DFT results

| compound | symmetry | system | functional | V/N [Å³/atom] | measured |
|---|---|---|---|---|---|
| macedonite (lead titanate) | - | -2.4% equibiaxial strain in (001) | PBE+U | 13.6 | unstrained PbTiO3 (P4mm): volume 12.68 Å³/atom (298 K, diffraction) |
| lutetium nickel borocarbide (LuNi<sub>2</sub>B<sub>2</sub>C) | I4/mmm | - | CHGNet 0.3.0 (machine-learned potential) | 10.4 | - |
| indium nitride (InN) | - | +1.5% equibiaxial strain in (0001) | PET-MAD-S 1.6 (machine-learned potential) | 15.8 | unstrained InN (P63mc): volume 15.39 Å³/atom (diffraction) |
| Li<sub>2</sub>AuSn | F-43m | - | LDA | 16.2 | volume 16.68 Å³/atom (diffraction) |
| In | I4/mmm | - | PBEsol | 25.6 | volume 26.14 Å³/atom (diffraction) |
| θ-tantalum nitride | - | P = 3 GPa | PBEsol | 10.5 | TaN (P-6m2) at ambient pressure: volume 10.78 Å³/atom (diffraction) |
| Sn<sub>2</sub>Si | I4<sub>1</sub>/amd | - | GFN1-xTB (tight binding) | 19.4 | - |
| Sr<sub>4</sub>SeO<sub>3</sub> | Pm-3m | - | PBEsol | 20.9 | - |